First-principles data

When a two-dimensional crystal of monoclinic Hf3 S1 Se2 Te3 (space group Cm, #8) (1 ML) is calculated with rev-vdW-DF2 (remark: doubtful), the electron work function is 4.9 eV.

When Se substituting for I in a sheet of In2SbI (25% Se) is calculated with PBE (remark: doubtful), the electron work function is 4.8 eV.

When the (110) surface plane of body-centered cubic Nb (11.7 Å thick) is calculated with AM05, the electron work function is 4.5 eV. As measured, it has a work function of 4.63 eV ((110) face).

We ran LDA on a two-dimensional crystal of trigonal S1 Se1 Ti1 (space group P3m1, #156) (4L) (remark: doubtful) and found that its electron work function is 5.7 eV.

When a (001)-oriented film of Al3 Ru2 (roughly 14 Å in thickness, outermost Al sites occupied by Ge) is calculated with rSCAN, the electron work function is 4.6 eV.

When a two-dimensional crystal of Mo1 S2 Se2 Ta1 is calculated with r2SCAN+rVV10 (remark: doubtful), the electron work function is 5.8 eV.

When the (11-20) surface of α-Zr (space group P63/mmc) (6.5 Å film) is calculated with PBE, the electron work function is 3.1 eV. Measurements on Zr (P63/mmc) find a work function of 4.12 eV (thermionic emission).

We ran LDA on the (11-20) surface plane of Zr2InC MAX phase (5.0 Å thick) and found that its electron work function is 3.8 eV.